Computed values

- ScTi5 (space group P-62m): PET-MAD-S 1.6 (machine-learned potential) lowest zone-centre optic mode frequency (negative when imaginary) 125.6 cm-1
- BeCu2S4Sn (space group I-42m, no. 121): r2SCAN lattice parameter a 5.231 Å, lattice constant c 10.71 Å, ρ_calc 4.342 g/cm3, ⟨d_NN⟩ 2.212 Å
- Ba2CuZnAl2 (space group P-6m2): PBEsol (remark: without LO-TO splitting) ω_max(Γ) 265 cm-1
- ordered Na0.5Li1.5BF5 (space group C2/m, no. 12), biaxial ε_∥ = +1%, (001) plane: PBEsol lowest zone-centre optic mode frequency (negative when imaginary) -53.09 cm-1
- InIrRhTi (space group F-43m, no. 216): HSE06 calculated bandgap energy 0.0 eV
- AgSc2AsSe2 (space group I-4m2): r²SCAN+SOC conduction-band effective mass 1.16 mₑ
- ordered AgGaS1.5Te0.5 (space group C2, no. 5), biaxial ε_∥ = +0.75%, (010) plane: HSE06 atomic volume 24 A^3/atom
- AgCuGeHgS4 (space group I-4, no. 82): LDA formation energy -0.4 eV per atom
- GdVO4 (space group P4/nbm), -3% uniaxial strain along [110]: r2SCAN atomic volume 12 A^3/atom [lab value: unstrained GdVO4 (I41/amd): volume 13.63 Å³/atom (diffraction)]
- PtS4Sn (space group P3m1, no. 156), superlattice, 1/1 stacking: LDA (VWN) hole eff. mass (directional harmonic avg.) 1.186 mₑ
- AlGaAsSb (space group Cc): LDA (remark: doubtful) conduction-band effective mass 0.16 mₑ
- ordered Rb0.5K0.5BrF (space group Cmcm, no. 63): r2SCAN lowest zone-centre optic mode frequency (negative when imaginary) 40.37 cm-1, ε_∞ (isotropic average) 2.678, n_avg (long-wavelength limit, mean over directions) 1.637
- SeSn (space group P3m1, no. 156), biaxial ε_∥ = -1.2%, (0001) plane: rMS-RPBEl calculated bandgap energy 0.0 eV [lab value: unstrained SeSn (phase not stated): band gap 0.9 eV (indirect, bulk)]
- LiSScTe (space group Cc, no. 9): r2SCAN calculated minimum vertical band gap 2.302 eV
- Au3RbS2 (space group P-3m1, no. 164): PET-MAD-S 1.6+D3(BJ) (machine-learned potential) atomic volume 26 A^3/atom
- ordered Ga0.6Al0.4P0.4Sb0.6 (space group R3m, no. 160): PBEsol (remark: without LO-TO splitting) ω_max(Γ) 415 cm-1
- P2Se (space group P21/m, no. 11): mBEEF hole eff. mass (directional harmonic avg.) 0.539 mₑ
- ordered In0.25Ga0.5Al0.25P (space group P-42m, no. 111), biaxial ε_∥ = +1%, (001) plane: MS2 calculated bandgap energy 1.7 eV
- Bi2O8ScY (space group P2, no. 3): PBEsol atomic volume 13 A^3/atom
- InLuOY2 (space group P4/mmm, no. 123): PBEsol (remark: doubtful) λ 0.463
- GaIn4AsN4 (space group Cm): PBEsol formation energy 0.0 eV per atom
- La3S3SeTe2Tl3 (space group Cm, no. 8): r²SCAN+SOC hole eff. mass (directional harmonic avg.) 0.458 mₑ, excess enthalpy over a mechanical mixture of R3m LaTlSSe and R3m LaTlSTe 1.251 meV per atom
- Ag2CaS4Si (space group I222, no. 23): MVS conduction-band effective mass 0.33 mₑ
- RbNaNb2O6 (space group Pm): TPSSh (remark: doubtful: the cell's symmetry or starting geometry may have kept it from a lower structure) calculated minimum vertical band gap 3.012 eV